According to HSE12, L12 Ni3Sn (Pm-3m) (-1.5% biaxial strain in the (001) plane) has a V/N of 12.2 A^3/atom. Measurements on unstrained Ni3Sn (Pm-3m) find a volume of 13.03 Å³/atom (diffraction). At the GGA-PBEsol level, CoRh2Ni3Zn6 (Immm) shows a V/N of 12.0 A^3/atom. At the LAK level, Cd1 Cu2 Ge1 Se2 Te2 (Fmm2) (remark: doubtful: it includes the strain energy of another functional's geometry) shows an E$_f$ of -0.33 eV per atom. At the GGA-PBEsol level, Cu2 Ge1 Hg1 Se2 Te2 (Fmm2) shows a V/N of 25.3 A^3/atom.